Formula  Space group  Case  Functional  Mean atomic volume [Å^3/atom]  experiment
Rh2In2Sn  P-4c2  -  r²SCAN  19  -
YHfSb  P4/nmm  -  r²SCAN  25  -
Ba3PbO5  P4/ncc  -  r²SCAN+rVV10  19  -
Sr3Ni4 intermetallic  P-3m1  -  r²SCAN+rVV10  26  -
Sr3GaO (strontium gallium oxide)  Imma  -  r²SCAN  27  -
La3ThRu6Os2  R-3m  -  r²SCAN  19  -
Hf5O9S  P21/c  -  r²SCAN  12  -
Li12Nb4O17  Cm  -  HSE06  9  -
NiCu16ZnGe6 (nickel copper zinc germanide)  Pm  -  HSE06  13  -
CuAu-type InCuTe2  -  -  r²SCAN+rVV10  30  InCuTe2 (I-42d): volume 29.33 Å³/atom (diffraction)
KTlO2 (potassium thallium oxide)  R-3m  -  HSE06  16  -
NiPt3Be2 intermetallic  P4/mmm  -  r²SCAN  12  -
In13Ga14Sn2P27 (indium gallium tin phosphide)  P1  no spin  r²SCANh  23  -
SnRuCo2Zr4Sc8Si2  Immm  -  r²SCAN  20  -
Cu6BN  P-3m1  -  r²SCAN  11  -
Ba4NiO6 (barium nickel oxide)  R-3c  -  r²SCAN+rVV10  17  -
Mn5Ge3 (manganese germanide)  P63/mcm  -  r²SCAN  14  -
Zn7BeTeSe7  P1  -  r²SCAN  23  -
Sr2GeSe2S2  Ama2  -  r²SCAN+rVV10  27  -
RbKSn2O3 (rubidium potassium tin oxide)  R-3m  -  r²SCAN  22  -
ZrNbNi6 intermetallic  P-6m2  -  r²SCAN  12  -
Cd2GeS4  I-4  -  HSE06+D3  23  -
Mg3Li2Ge2Se8  P21  -  r²SCAN  26  -
Ho4Si2As3  P-3m1  -  r²SCAN  22  -